Simulation summary

According to r2SCAN+U, iron(III) fluoride (P6/mmm, #191) has a calculated minimum direct band gap of 3.78 eV. At the HSE level, Sr2PtSe (Fm-3m) shows a calculated band gap of 1.4 eV. At the HSE level, the potassium barium bismuth chloride KBaBiCl6 (P-31c, #163) shows a calculated band gap of 5.1 eV. According to r²SCAN, the cesium lithium vanadium sulfide Cs3LiVS5 (P-1, #2) has a V/N of 34 Å³/atom. According to HSE, beryllium tetrafluoroborate (C2, #5) has a calculated band gap of 10.6 eV. At the r²SCAN level, the sodium cobalt selenide NaCo4Se4 (Pmm2, #25) shows a V/N of 22 Å³/atom. At the HSEsol level, Mg2PoTe (I-42d) shows a V/N of 35 Å³/atom. At the GGA-PBE level, RbFeO2 (I-42d) shows a theoretical density of 4.17 g/cm3, an energy relative to the most stable decomposition products of -124 meV atom⁻¹ and a cohesive energy of the solid of 4.49 eV per atom. According to r2SCAN+rVV10, the francium magnesium tin telluride Fr2MgSnTe4 (I-42m, #121) has a theoretical density of 5.66 g/cm3 and an energy relative to the most stable decomposition products of -2 meV atom⁻¹. According to GGA-PBE, the titanium vanadium osmium silicide TiVOsSi (F-43m, #216) has a magnetization M of 0.0 μB per atom. According to r²SCAN, the ytterbium osmium rhodium boride Yb2OsRh3B4 (C2, #5) (spin polarization neglected) has a theoretical density of 10.29 g/cm3, a cohesive energy of the solid of 6.01 eV per atom and a N(E_F) of 0.646 per eV per atom. According to PBEsol+DMFT at 600 K, paramagnetic, ZnCo2MnO4 (Pm) (double counting: following, kelvin: 600) has a paramagnetic DMFT band gap of 2.3 eV, a maximum single-axis long-lived local moment of the paramagnetic phase from DMFT of 4.8 μ_B and a maximum DMFT instantaneous local moment √⟨m_z²⟩ of 4.82 μ_B. According to PBE+U, inverse spinel nickel ferrite (Imma, #74) has a maximum on-site magnetic moment of 3.86 μ_B, a saturation magnetic polarisation J_s of 0.31 T and an E(lowest non-FM order) − E(FM) of -236 meV per magnetic atom. Experiment gives NiFe2O4 (inverse spinel, Fd-3m) an ordered moment of 4.86 μB (for Fe, tetrahedral A site, neutron diffraction). Experiment gives NiFe2O4 (spinel, Fd-3m) a saturation magnetisation of 0.339 T (298 K). According to r²SCAN, ScRh2Al (P63/mmc) has an enthalpy of formation of -0.9 eV per atom. At the r2SCAN+rVV10 level, manganese selenide (P-43m, #215) shows an E(lowest collinear) − E(noncollinear) of 0.0 meV per magnetic atom, a noncollinear stabilization energy with the crystal structure held fixed of 0.0 meV per magnetic atom, a stabilisation energy of non-coplanar magnetic order with respect to the lowest-energy planar or collinear order of 0.0 meV per magnetic atom, an energy lowering from the trial's own spin structure to the most stable one found, whether collinear or non-collinear of 0.0 meV per magnetic atom, a net magnetization per magnetic atom after relaxation of the spin directions of 2.50 μ_B and a net magnetization μ₀M with unconstrained spin directions of 0.58 T. At the r2SCAN+D4 level, LuAgSe2 (I41md) shows a V/N of 23 Å³/atom. According to r²SCAN, the strontium zinc bismuth hydride SrZnBiH (P63mc, #186) has a calculated band gap of 0.8 eV. At the r²SCAN level, LiPbInO4 (Imma) shows a V/N of 14 Å³/atom. According to GGA-PBE, Na3CrO7 (Cmm2) has a maximum on-site magnetic moment of 0.27 μ_B, a saturation magnetic polarisation J_s of 0.00 T and an E(lowest non-FM order) − E(FM) of 0.0 meV per magnetic atom. According to r²SCAN, Mo2AlC MAX phase (P63/mmc) has a theoretical density of 7.26 g/cm3, a cohesive energy of the solid of 5.79 eV per atom and a N(E_F) of 0.43 per eV per atom. At the r2SCAN+U level, Ni5TiO2F10 (P-421m, #113) shows a calculated minimum direct band gap of 2.55 eV. At the r2SCAN+U level, K2NiO3 (Cmcm) shows an enthalpy of formation of -1.2 eV per atom. At the r²SCAN level, the cesium aluminum fluoride Cs5Al2F11 (P4/mmm, #123) shows an enthalpy of formation of -3.4 eV per atom. At the r²SCAN level, the lutetium yttrium oxide Lu4Y2O9 (C2/m, #12) shows an ε_elec from r2SCAN of 4.12. At the GGA-PBE level, tantalum arsenide (I41md, #109) shows a V/N of 18 Å³/atom. According to a fit to the RPA's screening (on r2SCAN's bands), RbTlSbF5 (Cm, #8) has a reciprocal screening length of 1.31 Å⁻¹. According to r2SCAN+U, chromium(III) fluoride (P6322, #182) has a maximum on-site magnetic moment of 2.40 μ_B, a saturation magnetic polarisation J_s of 0.00 T and an E(lowest non-FM order) − E(FM) of -15 meV per magnetic atom. Experiment gives CrF3 (rhombohedral VF3 type, R-3c) an ordered moment of 3 μB (for Cr, neutron diffraction). At the r²SCAN level, BaCaAsF (P4/nmm, #129) shows a V/N of 27 Å³/atom. According to r2SCAN+rVV10, Cs2Na2TiTe4 (C222) has a theoretical density of 3.88 g/cm3, an energy relative to the most stable decomposition products of 13 meV atom⁻¹ and a cohesive energy of the solid of 3.21 eV per atom. At the r²SCAN level, Ba2Cu3O4Br2 (I4/mmm) shows a V/N of 21 Å³/atom. Experiment gives it a volume of 20.31 Å³/atom (diffraction). At the r2SCAN+U level, the rubidium vanadium oxide Rb2VO3 (P21/m, #11) shows a V/N of 18 Å³/atom. According to r²SCAN, intermetallic RuCuZn2 (Fm-3m, #225) has an enthalpy of formation of -0.1 eV per atom.